First-principles data

ordered InP₀.₂₅Sb₀.₇₅ (R3m), neutral Sbᵢ, 32 atoms per supercell by LDA (remark: doubtful: a label or description may not fit the structure that was computed) => density of states within about 0.4 eV of the Fermi level 0.123 states/eV per atom
Cd₃Pb₄SeTe₆ (P-1) by LDA => calculated gap between filled and empty levels 0.000 eV
Al₃AuRh₂Zr₃(10-10) slab (P-62m), 12.5 Å thick layer by PBEsol => work function 3.99 eV
PBr₅ (phosphorus pentabromide) (Pbcm), (0 0 1) surface plane, 8.4 Å thick layer by WC => calculated band gap 1.66 eV
PtCo₄ (I4/m) by HSE06 (remark: doubtful: it includes the strain energy of another functional's geometry) => formation energy -0.20 eV per atom
MgAs₂O₆ (P-31m), neutral V_O, 27-atom simulation cell, with respect to the elemental phases by GAM (remark: doubtful: it includes the strain energy of another functional's geometry) => formation energy 3.44 eV
AlIn₅N₅As (P1), Ga_In (site 3 of 5), 1 out of 10 by HSE06 => density of states within about 0.4 eV of the Fermi level 0.052 states/eV per atom
zircon-type LuVO4 (I41/amd), Fe substituting for V, 1 in 6 by PBEsol => calculated gap between filled and empty levels 0.537 eV
Sr2Pt2Pd2P3 (I-4m2), (100) surface, 4.2 Å film by r²SCAN => work function 3.85 eV
AlPt₆Ba₂P(11-20) slab (R-3m), 9.8 Å thick layer by HSE06 => work function 4.17 eV
GaZn₂CuY₄ (R-3m) by r²SCAN+SOC => calculated band gap 0.00 eV
RhPd4Ni4 (I4/mmm), (100) surface, 7.9 Å film by r²SCAN+rVV10 => net magnetic moment 0.68 μB per atom
MoTe2 (P-6m2), sheet, 2 layers by rVV10 => cleavage energy 0.46 J/m²
ordered Cd₀.₄Zn₀.₆O (R-3m), Mn_Zn (site 1 of 2), 1 out of 12 by HSE06 (remark: doubtful: the result may have an error that comes from the set-up or the analysis) => substitution energy -0.88 eV
InPd₂Pu₂ (P4/mbm) by PBEsol (remark: not the ground state) => volume 21.6 Å³ per atom
AgRhTi₄, (110) film, film thickness ~8 Å by PBEsol (remark: doubtful: the cells may be in different spin or electronic states, so their differences needn't come from the stated change) => work function 4.10 eV
AlFeCo₂ (Fm-3m) by LDA+SOC => density of states within about 0.4 eV of the Fermi level 0.679 states/eV per atom, largest spin moment on one atom 2.619 μB, largest orbital moment on one atom, in size 0.054 μB [expt.: CoFe0.5Al0.5 (Pm-3m): ordered moment 2.68 μB (film, 10 nm, for Fe, 300 K, XMCD sum rules)]
NaLi2CrO4 (I-42m), Mg substituting for Na, 1 in 4 by AM05 (remark: doubtful: it includes the strain energy of another functional's geometry) => substitution energy -0.32 eV
Mg5Zn7Ge6O24 (P1) by SevenNet-l3i5 (machine-learned potential) => volume 13.9 Å³ per atom
SnGe₉Si₂ (Cm), neutral Si_Ge (site 8 of 9), 36-atom simulation cell, with respect to the elemental phases by r²SCAN+SOC (remark: doubtful: it includes the strain energy of another functional's geometry) => formation energy 0.04 eV
Al₃P₂Sb (P3m1), S_P (site 1 of 2), 1 out of 18 by LDA (remark: doubtful: it includes the strain energy of another functional's geometry) => substitution energy -0.10 eV
WZrO₄ (I4₁/amd), Ta_Zr, 1 out of 4 by HSE06 (remark: doubtful: it includes the strain energy of another functional's geometry) => substitution energy 3.30 eV
AlInCd₃O₆ (R3m), neutral V_O (site 3 of 6), 33-atom simulation cell, with respect to the elemental phases by HSE06 (remark: doubtful: it includes the strain energy of another functional's geometry) => formation energy 2.50 eV
Li2ZnSiS4 (C2) by PBEsol => volume 19.1 Å³ per atom